crystal; space group; method; remark; bulk modulus K [GPa]; measured
hcp cadmium metal; -; revPBE; -; 34; bulk modulus = 46.7 GPa (300 K)
triclinic NaSi3BO8; P-1; rVV10, Reuss's bound, as under hydrostatic pressure; -; 72; bulk modulus = 68.7 GPa (triclinic feldspar, B ordered in T1o, high-pressure powder X-ray diffraction)
trigonal lead germanate; P3; LAK; -; 39; bulk modulus = 39.44 GPa (trigonal, single crystal, 298 K, Hill average of single-crystal constants, adiabatic, resonance)
monticellite (calcium magnesium orthosilicate); Pnma; r²SCAN+D4; -; 113; bulk modulus = 113 GPa (olivine, single crystal, 300 K, isothermal, K' fixed at 4, natural sample with minor Fe, high-pressure X-ray diffraction)
hexagonal osmium; P6_3/mmc; PET-MAD, Reuss's bound at 300 K, on a structure that the potential relaxed and DFT didn't; -; 341; bulk modulus = 395 GPa (quasi-hydrostatic, helium pressure medium, high-pressure compression)
α-BeH2; Ibam; BLYP, Reuss's bound, as under hydrostatic pressure; -; 17; -
cubic chromium metal; Im-3m; revPBE; -; 151; bulk modulus = 160.3 GPa (293 K)
corundum-type vanadium trioxide; R-3c; AM05; -; 250; bulk modulus = 175 GPa (karelianite, isothermal, high-pressure XRD)
rock-salt tin monotelluride; Fm-3m; r²SCANh; -; 44; bulk modulus = 45.7 GPa (cubic, single crystal, 80 K, from single-crystal elastic constants)
hexagonal Ti4AlN3; P6_3/mmc; SCAN; -; 214; bulk modulus = 185 GPa (sound velocities)
rock-salt titanium monocarbide; -; vdW-DF3-opt2; -; 261; bulk modulus = 242 GPa (rock-salt)
pyrite-type nickel disulfide; Pa-3; PBE+D3; D3 may have made this false; 109; bulk modulus = 109 GPa (vaesite, linear P-V fit to 4 GPa, static compression)
spinel Sn3N4; Fd-3m; rev-vdW-DF2; -; 165; bulk modulus = 149 GPa (γ, spinel, equation of state)
alpha-strontium orthophosphate; R-3m; rVV10; -; 95; bulk modulus = 89.5 GPa (powder, room-temperature synchrotron XRD in multianvil press to 20 GPa)
BeAlSiO4(OH); P21/c; revPBE; -; 137; bulk modulus = 159 GPa (euclase, single crystal, isothermal, pressure derivative assumed 4, static compression)
SrGeO3; Pm-3m; PBE0; -; 196; bulk modulus = 203 GPa (powder, synchrotron X-ray diffraction at 22-55 GPa)